Simulation summary

| Compound | Symmetry | Case | Method | Remark | Result | experimental value |
|---|---|---|---|---|---|---|
| Au₃CuBa₄ | P-6m2, #187 | - | r2SCAN+SOC | - | density of states N(E) averaged over approximately EF ± 0.4 eV 0.733 states/eV per atom; mixing energy relative to BaCu and BaAu in the P63/mmc structure -14.92 meV/atom | - |
| Ag₂Pt₂La | Fmmm, #69 | - | r2SCAN+D3(BJ) | - | density of states N(E) averaged over approximately EF ± 0.4 eV 0.357 states/eV per atom | - |
| Ru₃Cr | Pm-3m, #221 | - | WC | - | density of states N(E) averaged over approximately EF ± 0.4 eV 1.171 states/eV per atom | - |
| Al₉WTi₂ | Fmmm, #69 | - | rev-vdW-DF2 | - | density of states N(E) averaged over approximately EF ± 0.4 eV 0.297 states/eV per atom | - |
| SnSc₄SiO₄ | Cmmm, #65 | - | HSE | - | density of states N(E) averaged over approximately EF ± 0.4 eV 0.130 states/eV per atom; highest Γ-point phonon frequency of the simulation cell 719.6 cm-1 | - |
| Al₄Ir₆FeMn | C2/m, #12 | - | r²SCAN | - | density of states N(E) averaged over approximately EF ± 0.4 eV 0.188 states/eV per atom; spin polarization near the Fermi level 43.71 %; highest Γ-point phonon frequency of the simulation cell 403.3 cm-1; highest spin moment of any atom 3.895 μ_B; mixing energy relative to MnIr₃Al₂ and FeIr₃Al₂ in the P-3m1 structure -11.63 meV/atom | - |
| monoclinic wolframite-type cupric tungstate | - | - | LDA+SOC | not the ground state | density of states N(E) averaged over approximately EF ± 0.4 eV 0.326 states/eV per atom; highest spin moment of any atom 0.499 μ_B; largest orbital moment magnitude on any atom 0.045 μ_B | CuWO4 (triclinic cuproscheelite, P-1): ordered moment = 0.67 μB (for Cu) |
| Ga₆Co₃RuFe₂ | C2/m, #12 | - | r2SCAN+rVV10 | doubtful | density of states N(E) averaged over approximately EF ± 0.4 eV 0.446 states/eV per atom; spin polarization near the Fermi level -17.60 %; highest spin moment of any atom 2.273 μ_B | - |
| AlGa₂B₃N₂Sb₄ | Cm, #8 | - | PBEsol+D3(BJ) | - | density of states N(E) averaged over approximately EF ± 0.4 eV 0.196 states/eV per atom | - |
| nine-layer rhombohedral barium ruthenium trioxide | - | uniaxial [0001] strain of -1.6% | WC | - | density of states N(E) averaged over approximately EF ± 0.4 eV 0.606 states/eV per atom | - |
| AuV₂ | P-1, #2 | - | r2SCAN+D3(BJ)-ATM+SOC | - | density of states N(E) averaged over approximately EF ± 0.4 eV 0.968 states/eV per atom | - |
| Co₄Ni | I4/m, #87 | - | LDA | - | density of states N(E) averaged over approximately EF ± 0.4 eV 1.248 states/eV per atom; spin polarization near the Fermi level -51.89 %; highest spin moment of any atom 1.624 μ_B | - |